V3MoC4 [Imma] by r²SCAN → mass density 6.620 g cm⁻³, avg. NN distance rNN 2.066 Å, lattice parameter a 4.210 Å, b 4.212 Å, c-axis length 16.80 Å
GaAl2As3 [P3m1] by LDA → volume 22.4 A^3/atom
LuSF [R-3m], +2.25% shear, axes [0001] and [11-20] by PBEsol (remark: without LO-TO splitting) → top zone-centre optical mode 463 cm⁻¹
rhombohedral Sb2Se3 [R-3m] by r2SCAN+rVV10 → mass density 5.872 g cm⁻³, avg. NN distance rNN 2.832 Å, lattice parameter a 4.030 Å, c-axis length 28.98 Å, average Sb-site bond length (6 nearest neighbors) 2.891 Å [expt.: Sb2Se3 (Pnma): density = 5.81 g/cm³ (300 K); Sb2Se3 (R-3m): a = 4.02 Å (film, 15 nm, RHEED)]